Heusler TiCo2Mn in Fm-3m was studied in PBE, where its average volume per atom equals 12.4 Å^3/atom.
Within PET-OMAD-S (machine-learned potential), a nanosheet of SnBiSbTe₄ (-1.5% equibiaxial in-plane strain) is found to have a strain energy of 2.230 meV per atom and an average in-plane stress (tensile positive) of -1.070 N/m.
Within PET-OMat-S (machine-learned potential), In₄GaPAs₄ in I4mm is found to have a wavenumber of the lowest-lying optical phonon at the Brillouin zone centre (negative if imaginary) of -60.03 cm⁻¹.
Within rigid-ion Morse (force field), cubic perovskite BZO (+2% isotropic strain within the (110) plane) is found to have an average volume per atom of 15.2 Å^3/atom. Measurements on unstrained BaZrO3 (Pm-3m) find a volume of 14.73 Å³/atom (diffraction).
GaAlAsSb in P3m1 was studied in PET-OMat-S (machine-learned potential), where its formation energy per atom equals -0.24 eV atom⁻¹.
Within PBE, ordered Ge₀.₅Si₂.₅N₄ in I-4 is found to have a computed energy band gap of 3.56 eV.
Pd₃Ag₃Sn₂ in R-3m was studied in PBE, where its density equals 10.14 g/cm³, its average nearest-neighbor distance equals 2.769 angstrom, its cell length a equals 4.622 angstrom, its c-axis length equals 23.38 angstrom and its mean radius of the first coordination shell around the silver site equals 3.022 angstrom.
Within PBEsol, lithium indate in I4₁/amd (-1.5% isotropic strain within the (001) plane) is found to have an out-of-plane strain normal to (001) of 2.753 %.
Hf₂ZrWC₄ in C2/m (-0.5% isotropic strain within the (100) plane) was studied in PBE, where its average volume per atom equals 11.9 Å^3/atom.
In2Ga8As5Sb5 in Cm was studied in r2SCAN (remark: doubtful: it includes the strain energy of another functional's geometry), where its formation energy per atom equals -0.30 eV atom⁻¹.
Within PBE+D3(BJ), magnesium dichloride in Fm-3m is found to have an energy difference ΔE with respect to the octahedral 1T phase of 314.3 meV per atom.
Within PBEsol, Ni2In3 in P-3m1 (at 8 GPa) is found to have a D(E) averaged from about 0.2 eV below to about 0.2 eV above E_F of 0.312 states/eV per atom.